{"formula": "ScCaSiH", "sg": "No. 187", "xc": "PET-MAD-S 1.6 (machine-learned potential)", "atomic volume [Å³/atom]": 19.4}
{"formula": "InScN2", "sg": "No. 156", "xc": "DFT (PBEsol)", "atomic volume [Å³/atom]": 14.8}
{"formula": "MgO", "sg": "Fm-3m", "xc": "PET-MAD-S 1.6+D3(BJ) (machine-learned potential)", "atomic volume [Å³/atom]": 9.1, "measured": "volume = 9.34 Å³/atom (diffraction)"}
{"formula": "tetragonal CaC2", "xc": "rev-vdW-DF2", "atomic volume [Å³/atom]": 15.6, "measured": "CaC2 (P-1): volume = 16.32 Å³/atom (diffraction)"}
{"formula": "SiSn", "sg": "No. 187", "case": "+0.75% biaxial strain in the (0001) plane", "xc": "MS2", "atomic volume [Å³/atom]": 27.3}
{"formula": "NbVCB", "sg": "No. 160", "xc": "DFT (PBEsol)", "atomic volume [Å³/atom]": 10.3}
{"formula": "ZnCdTe2", "sg": "No. 160", "xc": "DFT (PBEsol)", "atomic volume [Å³/atom]": 31.0}
{"formula": "half-Heusler AgMgSb", "xc": "DFT (r2SCAN)", "atomic volume [Å³/atom]": 23.0, "measured": "AgMgSb (I-4c2): volume = 22.27 Å³/atom (diffraction)"}
{"formula": "MoWN", "sg": "No. 119", "xc": "DFT (PBEsol)", "atomic volume [Å³/atom]": 11.8}
{"formula": "TiC2", "sg": "No. 191", "xc": "DFT (PBEsol)", "atomic volume [Å³/atom]": 7.7}
{"formula": "hexagonal VB2", "case": "at 15 GPa", "xc": "DFT (r2SCAN)", "atomic volume [Å³/atom]": 7.4, "measured": "VB2 (P6/mmm) at ambient pressure: volume = 7.82 Å³/atom (diffraction)"}
{"formula": "zinc-blende InP", "sg": "F-43m", "case": "-0.5% biaxial strain in the (001) plane", "xc": "PET-MAD-S 1.6 (machine-learned potential)", "atomic volume [Å³/atom]": 25.6, "measured": "unstrained InP (F-43m): volume = 25.27 Å³/atom (diffraction)"}
{"formula": "Li4K4Te3S", "sg": "No. 107", "xc": "DFT (PBEsol)", "atomic volume [Å³/atom]": 27.3}
{"formula": "L12 TiPd3", "sg": "Pm-3m", "case": "+0.8% uniaxial strain along [001]", "xc": "SevenNet-0 (machine-learned potential)", "atomic volume [Å³/atom]": 15.2, "measured": "unstrained TiPd3 (Pm-3m): volume = 13.94 Å³/atom (diffraction)"}
{"formula": "TaNbGe", "sg": "P3m1", "xc": "DFT (r2SCAN)", "atomic volume [Å³/atom]": 18.2}
{"formula": "SnGaSrH", "sg": "No. 156", "xc": "DFT (PBEsol)", "atomic volume [Å³/atom]": 21.3, "measured": "volume = 22.59 Å³/atom (diffraction)"}
{"formula": "AlAs", "xc": "DFT (PBEsol)", "atomic volume [Å³/atom]": 22.9, "measured": "volume = 22.67 Å³/atom (diffraction)"}
{"formula": "Zn2STe", "sg": "R3m", "xc": "PET-OMAD-S (machine-learned potential)", "atomic volume [Å³/atom]": 23.5}
{"formula": "zinc blende ZnS", "case": "at 1.5 GPa", "xc": "r2SCAN+D3(BJ)", "atomic volume [Å³/atom]": 18.8, "measured": "ZnS (F-43m) at ambient pressure: volume = 19.09 Å³/atom (diffraction)"}
{"formula": "GeSiC2", "sg": "P-4m2", "xc": "PET-OMAD-S (machine-learned potential)", "atomic volume [Å³/atom]": 11.1}
{"formula": "MgZn2-type Mg2Ba", "xc": "DFT (PBEsol)", "atomic volume [Å³/atom]": 32.4, "measured": "volume = 34.16 Å³/atom (diffraction)"}
{"formula": "cristobalite-type BAsO4", "case": "+0.5% biaxial strain in the (001) plane", "xc": "DFT (r2SCAN)", "atomic volume [Å³/atom]": 11.6, "measured": "unstrained BAsO4 (I-4): volume = 11.26 Å³/atom (diffraction)"}
{"formula": "L12 Ir3Hf", "case": "-1.2% biaxial strain in the (001) plane", "xc": "PET-OMAD-S (machine-learned potential)", "atomic volume [Å³/atom]": 14.9, "measured": "unstrained Ir3Hf (Pm-3m): volume = 15.23 Å³/atom (diffraction)"}
{"formula": "GaAlP2", "sg": "P-4m2", "xc": "PW91", "atomic volume [Å³/atom]": 21.1}
{"formula": "smithsonite (ZnCO3)", "sg": "R-3c", "xc": "PET-OMAD-S (machine-learned potential)", "atomic volume [Å³/atom]": 9.3, "measured": "volume = 9.39 Å³/atom (diffraction)"}
{"formula": "ceria (CeO2)", "sg": "No. 225", "case": "at 2 GPa", "xc": "SevenNet-l3i5 (machine-learned potential)", "atomic volume [Å³/atom]": 13.4, "measured": "CeO2 (Fm-3m) at ambient pressure: volume = 13.19 Å³/atom (295 K, diffraction)"}
{"formula": "3R-CaSi2", "sg": "No. 166", "case": "+2.4% uniaxial strain along [11-20]", "xc": "DFT (PBEsol)", "atomic volume [Å³/atom]": 22.2, "measured": "unstrained CaSi2 (P-3m1): volume = 22.25 Å³/atom (diffraction)"}
{"formula": "half-Heusler PdScSb", "sg": "No. 216", "case": "at 3 GPa", "xc": "PET-OMAD-S (machine-learned potential)", "atomic volume [Å³/atom]": 20.2}
{"formula": "zinc-blende BP", "sg": "F-43m", "case": "+2.4% uniaxial strain along [111]", "xc": "GFN1-xTB (tight binding)", "atomic volume [Å³/atom]": 12.2, "measured": "unstrained BP (F-43m): volume = 11.77 Å³/atom (diffraction)"}
{"formula": "TaSi2C3", "sg": "No. 156", "xc": "PET-OMat-S (machine-learned potential)", "atomic volume [Å³/atom]": 11.7}
{"formula": "In2S3", "sg": "No. 9", "xc": "DFT (PBE)", "atomic volume [Å³/atom]": 27.3, "measured": "In2S3 (R-3c): volume = 21.83 Å³/atom (diffraction)"}
{"formula": "B3 BeS", "case": "at 6 GPa", "xc": "DFT (PBEsol)", "atomic volume [Å³/atom]": 13.4}